Compound & Space group & Case & measured & Method & Volume [Å³ per atom] \\
\hline
W2VMoC4 & R3m & - & - & HSE06 & 9.8 \\
Pt$_{2}$Rh & I4/mmm & - & - & PBEsol & 14.5 \\
CdHg$_{2}$SnTe$_{4}$ & I-4 & - & - & rev-vdW-DF2 & 39.5 \\
L12 Ni$_{3}$Fe & - & +2.4% biaxial strain in the (001) plane & unstrained Ni3Fe (Pm-3m): volume = 11.14 Å³/atom (diffraction) & PBEsol & 10.8 \\